DFT-r2SCAN run on WMoS2Se2 (P-6m2) finished: calculated minimum direct band gap = 1.310 eV [observed: WMoS2Se2 (alloy, P63/mmc): optical gap = 1.74 eV (nanostructure, UV-Vis absorbance)]
HSEsol run on ScGe2SbTe5 (P3m1), +1.5% biaxial strain in (0001), no Poisson relaxation finished: calculated minimum direct band gap = 0.724 eV